Simulation summary

PbZn4Se3Te2 (R3m) by r²SCAN → ΔH_f -0.6 eV atom⁻¹
SrSi2 (Pnma) by r²SCAN → ΔH_f -0.4 eV atom⁻¹ [experiment: SrSi2 (I41/amd): formation enthalpy = -120.9 kJ/mol (298 K, Knudsen effusion mass spectrometry and weight loss)]
IrPtSi (F-43m) by r²SCAN → ΔH_f -0.7 eV atom⁻¹
Y6O (P-31m) by r²SCAN → ΔH_f -0.9 eV atom⁻¹
AsInO4 (Cmmm, No. 65) by RPA@r2SCAN → ΔH_f -1.5 eV atom⁻¹ [experiment: AsInO4 (phase not stated): formation enthalpy = -233.8 kcal/mol (298 K)]
Fr2AsIBr4 (I4mm) by r2SCAN+SOC → ΔH_f -1.3 eV atom⁻¹
InSiY2 (Amm2, No. 38) by PET-OMAD-S (machine-learned potential) → ΔH_f -0.7 eV atom⁻¹
delafossite CuGaO2 (R-3m) by r²SCAN → ΔH_f -1.5 eV atom⁻¹
Ga2LaRu2 (I4/mmm, No. 139) by rMS-RPBEl → ΔH_f -0.4 eV atom⁻¹
Pd2Ni3In3 (P-62m) by PET-OMat-S (machine-learned potential) → ΔH_f -0.1 eV atom⁻¹
Al6CoCu5 (C2/m, No. 12) by MACE-MPA-0 (machine-learned potential) (remark: doubtful: it relaxed to a cell whose proportions differ from the given one's by over 8%) → ΔH_f -0.3 eV atom⁻¹
AuNiTe (F-43m, No. 216) by RPA@r2SCAN → ΔH_f 0.0 eV atom⁻¹